## rhombohedral Hf2Zr5C7 [R-3m, No. 166], neutral Zr vacancy (site 3 of 3), 42-atom cell, from the pure elements
PET-OMat-S (machine-learned potential) results
formation energy E_f: 8.92 eV

## monoclinic Sn2Ge11Si3 [Pm, No. 6]
HSE results
calculated largest spacing between adjacent energy levels near the Fermi level: 0.417 eV
calculated E_LUMO − E_HOMO: 0.417 eV

## MnP-type FeAs [Pnma], (001) surface, 5.9 Å film
HSEsol results
remark: not the ground state
magnetic moment: 1.37 μB/atom

## tetragonal AgPd2Bi [P4/mmm, No. 123]
PBEsol+DMFT results
largest paramagnetic-state d-shell local moment at long times: 0.016 μB
largest unscreened (instantaneous) d-shell local moment: 0.621 μB
mass enhancement m*/m: 1.016

## NiAs-type SnCu
LDA results
electronic density of states near the Fermi level (within about 0.4 eV): 0.329 states/eV per atom

## orthorhombic Ba2Pd4Sn3Bi [C222, No. 21], substitutional Sb on the Sn site (5-fold site), 1 in 9
r²SCAN results
electronic density of states near the Fermi level (within about 0.4 eV): 0.501 states/eV per atom

## monoclinic BaTiO3 [C2/m, No. 12], (100) surface plane, 12.9 Å film
HISS results
remark: doubtful: it includes the strain energy of another functional's geometry
specific surface energy: 0.32 J/m^2

## Ti4Pt4GeSi3 [R3m], neutral Si vacancy (site 1 of 3), 36-atom cell, from the pure elements
SevenNet-0+D3(BJ) (machine-learned potential) results
formation energy E_f: 2.67 eV

## delafossite CuInO2 [R-3m], Ag substituting for In, 1 in 7
revPBE0 results
calculated largest spacing between adjacent energy levels near the Fermi level: 1.260 eV
calculated E_LUMO − E_HOMO: 1.192 eV
net spin magnetization integrated over the cell: 2 μB
max. atomic spin moment ms: 0.545 μB

## SrPt3Ga2 [P6/mmm], neutral Ga-on-Pt antisite, 36-atom cell, from the pure elements
HSE results
remark: doubtful: it includes the strain energy of another functional's geometry
formation energy E_f: 1.83 eV

## NaAlH4 [I41/a], neutral Al-on-Na antisite, 60-atom cell
HSE results
calculated largest spacing between adjacent energy levels near the Fermi level: 3.208 eV
calculated E_LUMO − E_HOMO: 3.208 eV

## hexagonal Hf4C2AsSe [P-6m2, No. 187]
PET-OMAD-S (machine-learned potential) results
ΔHf: -1.17 eV/atom

## rhombohedral W3P2N [R32, No. 155]
r²SCAN results
electronic density of states near the Fermi level (within about 0.4 eV): 0.484 states/eV per atom
Hill-averaged shear modulus GH: 110.0 GPa
polycrystalline Young's modulus (Hill): 291.9 GPa
highest Γ-point phonon frequency of the simulation cell: 444.9 cm⁻¹
formation energy referenced to the P-6m2 phases of WN and WP: 230.1 meV/atom
ν_VRH: 0.327

## rhombohedral Ti4Bi3Sb [R3, No. 146]
PET-MAD-S 1.6 (machine-learned potential) results
Hill-averaged shear modulus GH: 39.94 GPa
polycrystalline Young's modulus (Hill): 104.2 GPa
highest Γ-point phonon frequency of the simulation cell: 219.3 cm⁻¹
formation energy referenced to the P213 phases of TiBi and TiSb: 7.737 meV/atom
ν_VRH: 0.304
polycrystalline longitudinal sound velocity: 3.936 km/s

## tetragonal Ti3MoCo2Cu2 [P4mm, No. 99], neutral Co vacancy, 32-atom cell
GGA-PBEsol results
remark: doubtful: the result may have an error that comes from the set-up or the analysis
mean outward displacement of first-shell atoms from the defect site: -0.017 Å

## cubic NpAl2 [Fd-3m, No. 227], neutral Np on the Al site, 24-atom cell
GGA-PBEsol results
electronic density of states near the Fermi level (within about 0.4 eV): 1.790 states/eV per atom
spin polarization near the Fermi level: 41.13 %
net spin magnetization integrated over the cell: 26.18 μB
max. atomic spin moment ms: 3.582 μB

## tetragonal Y3Ru2Zn [P4/mmm, No. 123], (110) surface plane, 9.6 Å film
BEEF-vdW results
remark: doubtful
electronic density of states near the Fermi level (within about 0.2 eV): 0.795 states/eV per atom

## cubic Co7Cu [Fm-3m, No. 225], neutral Cu vacancy, 32-atom cell
r²SCAN results
electronic density of states near the Fermi level (within about 0.4 eV): 0.878 states/eV per atom
spin polarization near the Fermi level: -71.63 %
max. atomic spin moment ms: 1.974 μB

## Ag5AuIn4Sb4 [P-1]
vdW-DF-C09 results
remark: doubtful: the cells may differ in a second way, such as a distortion that only some of them made, so their differences needn't come from the stated change
electronic density of states near the Fermi level (within about 0.4 eV): 0.347 states/eV per atom

## trigonal BaPbOsO6 [P312, No. 149], neutral interstitial Ba, 27-atom cell
HSE results
calculated largest spacing between adjacent energy levels near the Fermi level: 0.952 eV
calculated E_LUMO − E_HOMO: 0.952 eV
net spin magnetization integrated over the cell: 2 μB
max. atomic spin moment ms: 0.549 μB

## monoclinic Ta5NbC3Se6 [Cm, No. 8]
PBEsol+DMFT results
largest paramagnetic-state d-shell local moment at long times: 0.079 μB
largest unscreened (instantaneous) d-shell local moment: 1.674 μB
mass enhancement m*/m: 1.010

## Y3PdZn3Si2 [P31m], neutral Y vacancy, 27-atom cell, from the pure elements
PET-OMAD-S (machine-learned potential) results
formation energy E_f: 3.66 eV

## orthorhombic Nb3AlC [Cmcm, No. 63], neutral C vacancy, 30-atom cell, from the pure elements
r²SCAN results
formation energy E_f: 2.58 eV

## monoclinic TaSe3 [P21/m, No. 11], substitutional Au on the Ta site (site 1 of 2), 1 in 12
HSE results
electronic density of states near the Fermi level (within about 0.4 eV): 0.169 states/eV per atom

## V13Pd3 [Amm2], neutral V vacancy (site 3 of 7), 32-atom cell
r²SCAN results
mean outward displacement of first-shell atoms from the defect site: -0.021 Å
largest displacement magnitude among host-lattice atoms: 0.108 Å

## trigonal TiCo2P2 [P-3m1, No. 164]
PBEsol+SOC results
electronic density of states near the Fermi level (within about 0.2 eV): 0.770 states/eV per atom

## half-Heusler VRuSb, (110) surface plane, 6.3 Å film
r2SCAN+rVV10 results
specific surface energy: 2.11 J/m^2

## tetragonal Hf4Ru5Sn [P4/mmm, No. 123]
HSE results
remark: doubtful: it includes the strain energy of another functional's geometry
ΔHf: -0.89 eV/atom

## rhombohedral InGaZnO4 [R3m, No. 160], substitutional Zr on the Zn site, 1 in 7
HSE results
calculated largest spacing between adjacent energy levels near the Fermi level: 2.717 eV
calculated E_LUMO − E_HOMO: 0.000 eV
experiment: undoped InGaZnO4 (R-3m): band gap 3.27 eV (powder, optical gap)

## BaIrO3 [C2/c], Lu substituting for Ba (10-fold site), 1 in 6
SevenNet-l3i5 (machine-learned potential) results
substitution energy: -1.44 eV

## Sr2Mg4SnGe3 [C222], Ca substituting for Sr, 1 in 6
HISS results
remark: doubtful
electronic density of states near the Fermi level (within about 0.4 eV): 0.136 states/eV per atom

## orthorhombic SrLaAuSTe2 [Cmcm, No. 63]
HSE results
volume per atom: 29.2 Å³/atom